Computed values

TASK run on C6H6S6 (P21/c), at 6 GPa (remark: doubtful) finished: hole mass (harmonic mean over directions) = 1.839 m_e
HSE12 run on Pb2LiCuS2F2 (P-4m2, #115) finished: calculated smallest direct gap = 2.227 eV
MACE-MPA-0 (machine-learned potential) run on CaMgLa2O5 (Immm) finished: volume = 15 Å³/atom
r²SCAN run on MgCu2SiTe4 (Amm2, #38) finished: formation energy = -0.3 eV/atom
PBEsol run on GaBiTe (Pnma) finished: formation energy = -0.2 eV/atom
PBEsol+DMFT run on hexagonal SrNiO3 (P6_3/mmc, #194), -3% strain applied along the [1-100] axis finished: largest lasting moment of a d shell in the paramagnet = 0.016 μB, largest instantaneous moment of a d shell = 1.175 μB
LAK run on cubic SrNbO3, +0.8% (111) biaxial strain finished: calculated band gap = 0.0 eV
LDA run on In3BP3As (Amm2) finished: calculated band gap = 0.0 eV
HLE16 run on ordered Hg0.2Mg0.4Zn0.4S0.2Te0.8 (P1, #1) finished: hole mass (harmonic mean over directions) = 0.524 m_e
r²SCAN run on TaPt6Ga (P4/mmm, #123) finished: density of states within about 0.2 eV of the Fermi level = 0.194 states/eV per atom, shear modulus (Hill average) = 94.36 GPa, Young's modulus (Hill average) = 251.9 GPa, elastic constant C11 = 359.3 GPa, elastic constant C12 = 207.8 GPa, elastic constant C13 = 202.1 GPa
r²SCAN run on Sc2InO (R-3m, #166) finished: density = 5.438 g/cm³, mean distance to the nearest neighbour = 2.448 Å, lattice constant a = 3.284 Å, lattice constant c = 21.66 Å, mean distance from the O site to its 6 nearest neighbours = 2.240 Å
SevenNet-l3i5 (machine-learned potential) run on PtZn (Pmmn, #59) finished: shear modulus (Hill average) = 29.72 GPa, Young's modulus (Hill average) = 83.11 GPa, Poisson's ratio (Hill average) = 0.398, longitudinal speed of sound in a polycrystal = 3.501 km/s, transverse speed of sound in a polycrystal = 1.439 km/s, elastic Debye temperature = 196.3 K
PBEsol run on Mn3Pt4Ni (Cmmm, #65), +1.2% strain applied along the [100] axis finished: lattice constant a = 7.449 Å, lattice constant b = 7.666 Å, lattice constant c = 3.823 Å, density = 15.27 g/cm³, mean distance to the nearest neighbour = 2.663 Å, shortest distance from Mn to its first shell of neighbours = 2.658 Å
r2SCAN+D3(BJ) run on ScICl (P1, #1) finished: longest distance from Cl to its first shell of neighbours = 2.799 Å
HSE06 run on Hf3Pb (Pm-3n, #223) finished: calculated band gap = 0.0 eV
PET-MAD-S 1.6+D3(BJ) (machine-learned potential) run on MgHg3Se2Te2 (Cmm2) finished: formation energy = -0.5 eV/atom
SevenNet-0 (machine-learned potential) run on Fe5Ga2Si (I4/mmm, #139) finished: formation energy = -0.3 eV/atom
r²SCAN run on CoPt2In3 (P-3m1, #164) finished: magnetic moment = 0.3 μB/atom
PBEsol run on Ti3WRu3Co (P4mm) finished: shear modulus (Hill average) = 92.39 GPa, Young's modulus (Hill average) = 244.9 GPa, elastic constant C11 = 360.5 GPa, elastic constant C12 = 117.7 GPa, elastic constant C13 = 205.2 GPa, elastic constant C33 = 342.7 GPa
BEEF-vdW run on Cu3Au-type TiIr3, at 2 GPa finished: volume = 15 Å³/atom [lab value: TiIr3 (Pm-3m) at ambient pressure: volume 14.36 Å³/atom (diffraction)]
r2SCAN-L run on TiNiAgAl (F-43m, #216) finished: density of states within about 0.2 eV of the Fermi level = 0.597 states/eV per atom, mean Fermi velocity = 2.301 10⁵ m/s
rev-vdW-DF2 run on Hf2Zr2NbS10 (P3m1, #156) finished: formation energy = -1.6 eV/atom
rVV10 run on KRuS3 (R-3m, #166) finished: volume = 23 Å³/atom
r²SCAN run on CuInOTe (P4/nmm, #129) finished: volume = 18 Å³/atom